DFT results

N12 gives rhombohedral Ga<sub>3</sub>AlAs<sub>3</sub>Sb (space group R3m) (under biaxial strain of +2.4% in the (0001) plane, other dimensions fixed) an energy difference ΔE with respect to the unstrained lattice of 12.07 meV atom⁻¹ and a mean in-plane stress (negative in compression) of 3.400 GPa. HSE06 gives monoclinic SnSb<sub>2</sub>O<sub>6</sub> (space group C2/c) ((001) biaxial strain, ε = -2.4%) a calculated smallest valence-to-conduction band gap at the same k-point of 0.511 eV. PBEsol gives TaWTi2C4 (space group C2/m) a ρ of 10.33 g/cc, a mean nearest-neighbor separation of 2.159 Å, a length of lattice vector a of 10.19 Å, a unit-cell parameter b of 3.066 Å, a c-axis lattice parameter of 5.312 Å and a ∠(a, c) of the conventional cell of 100.0 °. PBEsol predicts that triclinic PdInF<sub>6</sub> (space group P-1) (+2.4% [100] uniaxial strain) (remark: doubtful: the average over energy may be far from the value at the Fermi level itself, and can even change the other way) has a near-Fermi-level density of states (DOS, window half-width ≈ 0.2 eV) of 0.603 states/eV per atom. r2SCAN+rVV10 predicts that tetragonal LaSiBi<sub>2</sub> (space group P4/mmm) has a mean atomic volume of 27.6 Å^3/atom. r2SCAN+rVV10 predicts that TiSn2Pt2Te10 (space group P3m1) has an E<sub>f</sub> of -0.39 eV per atom. PET-OMAD-S (machine-learned potential) gives cubic Cu<sub>6</sub>TiWSe<sub>8</sub> (space group F-43m) a B<sub>0</sub> of 56 GPa. SevenNet-0 (machine-learned potential) gives CuGaS2 (space group Ima2) a mean atomic volume of 19.3 Å^3/atom. As measured, CuGaS2 (I-42d) has a volume of 18.72 Å³/atom (diffraction). GFN1-xTB (tight binding) gives monoclinic VTi<sub>5</sub>C<sub>6</sub> (space group C2/m) ((100) biaxial strain, ε = -0.75%) an energy difference ΔE with respect to the unstrained lattice of 1.464 meV atom⁻¹ and a mean in-plane stress (negative in compression) of -3.505 GPa. r2SCAN+D3(BJ) gives monoclinic C<sub>2</sub>H<sub>4</sub>N<sub>2</sub>Se<sub>2</sub> (space group P2<sub>1</sub>/c) an electron effective mass m* of 1.12 m₀. B3PW91 gives tetragonal Ag<sub>3</sub>InAl<sub>2</sub>Se<sub>6</sub> (space group I-4) (at 6 GPa) a calculated energy gap of 2.25 eV. WC predicts that monoclinic CuSnSiP<sub>3</sub> (space group Cm) has a near-Fermi-level density of states (DOS, window half-width ≈ 0.4 eV) of 0.182 states/eV per atom. TM predicts that ZrNb3MoN5 (space group Imm2) has a calculated energy gap of 0.00 eV. LDA gives hexagonal AlAuB<sub>4</sub> (space group P6/mmm) (at 12 GPa) a near-Fermi-level density of states (DOS, window half-width ≈ 0.2 eV) of 0.131 states/eV per atom. HISS predicts that monoclinic PdPt<sub>3</sub>Si<sub>4</sub> (space group Cm) has a near-Fermi-level density of states (DOS, window half-width ≈ 0.4 eV) of 0.193 states/eV per atom. MS0 predicts that TaAg2Al2Ge (space group I4/mmm) (on the lattice of TaNi2Al2Ge) has a near-Fermi-level density of states (DOS, window half-width ≈ 0.4 eV) of 0.452 states/eV per atom.